Compound, Space group, Case, expt., Method, Remark, Result
Sc5InGaN7, R3m, -, -, DFT (PBEsol), -, hole effective mass (harmonic mean over directions) 0.593 mₑ; isotropic shear modulus μ (Hill approximation) 124.0 GPa; Young's modulus E in the Hill approximation 310.8 GPa; stiffness matrix element C11 408.4 GPa; stiffness matrix element C12 125.7 GPa
w-boron nitride, P63mc, uniaxial strain ε = +1.2% along [1-100], "unstrained BN (h-BN, P63/mmc): band gap = 6.1 eV", BLYP, -, computed band gap 5.66 eV
CaRu2Al3, P4/mmm, -, -, hybrid DFT (HSE06), -, D(E) averaged from about 0.2 eV below to about 0.2 eV above EF 0.351 states/eV per atom
AlIn2As3, P6322, -, -, MS1, -, volume per atom 21.6 A^3/atom
LiNaAlGaS4, I-4, -, -, TM, -, formation energy from the elements -1.16 eV per atom
Pb2MgSnTe4, R3m, +2% biaxial strain in the (11-20) plane, -, DFT (r2SCAN), -, volume per atom 32.9 A^3/atom
CaTaO3, R3c, -, -, DFT (r2SCAN), -, mass per unit volume 7.238 g cm⁻³; mean nearest-neighbour (NN) spacing 2.092 Å; unit-cell parameter a 5.616 Å; c 13.56 Å; Ta-site bond length averaged over the 6 nearest neighbours 2.021 Å
Heusler TiCo2Al, -, -, -, MACE-MPA-0 (machine-learned potential), -, volume per atom 12.4 A^3/atom
P2Te5, Fdd2, -, -, DFT (r2SCAN), doubtful: it relaxed to a cell whose proportions differ from the given one's by over 8%, electron effective mass m* 0.46 mₑ
SrPd2Si2, I4/mmm, -, -, DFT (PBEsol), -, ρλ product along [001] 12.39 10⁻¹⁶ Ω m²
wurtzite magnesium selenide, P63mc, (11-20) plane strained biaxially by +2.4%, -, r2SCAN-L, -, strain-induced change in total energy 6.972 meV/atom; ⟨σ∥⟩ (tension positive) 1.915 GPa
Sr2Lu2Cu2Se3S3, Cm, uniaxial strain ε = -1.5% along [010], -, DFT (r2SCAN), -, longest Lu–neighbour distance in the first coordination sphere 3.322 Å; average Poisson strain 0.358 %
LiGaSSe, I212121, (010) plane strained biaxially by -3%, -, PBEsol+D3, -, computed band gap 2.55 eV
alpha-tungsten hexachloride, -, at 2 gigapascals, WCl6 (R-3) at ambient pressure: volume = 25.50 Å³/atom (diffraction), PET-OMAD-S+D3(BJ) (machine-learned potential), -, volume per atom 21.3 A^3/atom
Cd4BeSeTe4, I-4m2, -, -, DFT (PBEsol), doubtful, static k value 11.4
K3GeSe3, C2/m, (010) plane strained biaxially by -1.2%, -, DFT (r2SCAN), -, lowest optical-branch frequency at the BZ center (negative for an imaginary mode) 50.91 cm^-1; average high-frequency dielectric constant 4.063; direction-averaged n(0) 2.016
Hf3Cu, P4/mmm, keeping the Hf3Pd lattice, -, DFT-LDA, -, D(E) averaged from about 0.2 eV below to about 0.2 eV above EF 0.962 states/eV per atom; mean Fermi velocity ⟨vF⟩ 3.118 10⁵ m/s
YIn2Te2S2, Cm, -, -, DFT (r2SCAN), -, computed band gap 0.00 eV
WMoCo2, Cmmm, -, -, DFT (r2SCAN), -, formation energy from the elements 0.18 eV per atom
SnSiGe2, Fmm2, -, -, hybrid DFT (HSE06), -, computed min. direct gap 0.337 eV
AsP, P-3m1, -, "P0.5As0.5 (alloy, Cmce): band gap = 0.26 eV (absorption edge from polarised infrared reflection)", SCAN+rVV10, doubtful: the gap is so narrow that the bands may be crossed or inverted, computed band gap 0.13 eV
MgYScNi2, I-4m2, -, -, DFT (r2SCAN), -, mass per unit volume 4.839 g cm⁻³; mean nearest-neighbour (NN) spacing 2.587 Å; unit-cell parameter a 4.100 Å; c 11.25 Å; Ni-site bond length averaged over the 5 nearest neighbours 2.574 Å
SrLuCuSe2S, Cmc21, -, -, PET-OMAD-S (machine-learned potential), -, compression modulus 51 GPa
RbCsPdC2, P3m1, -, -, DFT (r2SCAN), -, formation energy from the elements -0.09 eV per atom
RbKAu2Se2, P-3m1, -, -, optPBE-vdW, -, volume per atom 29.4 A^3/atom
MnZnGe, I4/mmm, -, -, PBEsol+DMFT, -, largest local d moment surviving at long times in the paramagnet 2.409 Bohr magnetons; highest instantaneous on-site magnetic moment of the d electrons 2.857 Bohr magnetons
GeSi2, I-4m2, uniaxial strain ε = -2.4% along [001], -, DFT (PBEsol), -, volume per atom 20.6 A^3/atom
AlBN2, Cm, "+1% biaxial strain in the (100) plane, other dimensions held", -, MN15, -, computed band gap 5.70 eV
Ag2GaAlSe4, I-42m, -, -, DFT (r2SCAN), -, volume per atom 24.7 A^3/atom
BaCdCO3F2, P63/m, -, -, DFT (PBEsol), -, static k value 26.5
ScRhAu2, P4/mmm, -, -, PET-MAD-S 1.6 (machine-learned potential), without LO-TO splitting, highest optical phonon frequency at Γ 219 cm^-1
LiAgTa2O6, R3, -, -, rSCAN, -, formation energy from the elements -2.60 eV per atom